- Co₄YLu (#216), spin polarization neglected: PBE DOS within ~0.2 eV of E_F 1.323 states/eV per atom, relative energy (reference: run with ferromagnetic initial moments) 40.57 meV per Co atom
- Ni (Fm-3m): WC DOS within ~0.2 eV of E_F 1.714 states/eV per atom, mean Fermi speed 2.789 10⁵ m/s, spin polarization P close to the Fermi level -79.33 %, largest local magnetic moment (spin contribution) 0.659 Bohr magnetons; vs lab value: ordered moment 0.62 μB (for Ni, neutron scattering)
- Ag₃Sb (#25), +0.5% (001) biaxial strain: PBE DOS within ~0.2 eV of E_F 0.276 states/eV per atom
- rock-salt ZrN: revPBE DOS within ~0.2 eV of E_F 0.342 states/eV per atom